First-principles data

compound  space group  functional  mean atomic volume [A^3/atom]  measured
In5P4As  R3m  PET-OMat-S (machine-learned potential)  27  -
wurtzite CuI  P63mc  PBE+D3  28  volume 28.51 Å³/atom (diffraction)
Ta₂CrSi₆  C222, #21  DFT-PBEsol  14  -
Sn₂ZrTiO₆  R3m, #160  revPBE+U  14  -
Sc₃AlInN₅  Cm, #8  DFT-PBEsol  11  -
InGa3Sb4  P-43m  DFT (r2SCAN)  30  -
Be₂Si₂As₃P  Pm, #6  DFT-PBEsol  18  -
Fe4Co2NiPd  Pmma  EAM (force field)  12  -
LiIn₂  P3̄m1, #164  DFT-PBE  23  -
Na2NbSbO6  R3  MACE-MPA-0 (machine-learned potential)  14  -
K₄PtNiH₄  P4/mmm, #123  DFT-PBEsol  19  -
NaAgLi₂S₂  P4̄m2, #115  SevenNet-0 (machine-learned potential)  19  -
Al₂B₄N₃P₃  Cm, #8  PET-OMat-S (machine-learned potential)  11  -
C54 TiGe₂  Fddd, #70  DFT-PBEsol  15  volume 15.97 Å³/atom (diffraction)
InGaAl₂N₄  Pm, #6  DFT-PBE  12  -
Ga₂AlP₂Sb  I4̄m2, #119  DFT-PBE  24  -
HfWO₅  Pm, #6  PET-MAD-S 1.6 (machine-learned potential)  13  -
B1 NaH  -  DFT-PBEsol  14  volume 14.53 Å³/atom (diffraction)
petříčekite (CuSe₂)  -  DFT-PBEsol  19  volume 19.43 Å³/atom (diffraction)
ordered Cd₀.₂₅Hg₀.₇₅S  P4̄3m, #215  DFT (r2SCAN)  26  -
ordered Zn₀.₂₅Cd₀.₇₅Se  P4̄3m, #215  DFT-PBE  28  -
HfPtSe₄  P2/m, #10  optB88-vdW  24  -
Mg₃SbAs  Cmme, #67  DFT (r2SCAN)  26  -
Ba₆SnSiO₁₀  I4̄2m, #121  rigid-ion Morse (force field)  18  -
SnSi₃Ge₃C  Cm, #8  DFT (r2SCAN)  20  -
R8 Si  -  PET-OMAD-S (machine-learned potential)  18  Si (Fd-3m): volume 20.02 Å³/atom (300 K, diffraction)
GaAlPN  I2₁2₁2₁, #24  WC  15  -
Ti₂GaAs₃  P6̄m2, #187  PET-OMAD-S (machine-learned potential)  18  -
ScAlB₂N₄  Pm, #6  DFT (r2SCAN)  9  -
Cu₂SnS₃  Cc, #9  PET-OMAD-S (machine-learned potential)  20  volume 20.11 Å³/atom (diffraction)
SiC2N4  Pn-3m  PET-OMAD-S (machine-learned potential)  21  -
MoGeSi  Cmmm  DFT-PBE  14  -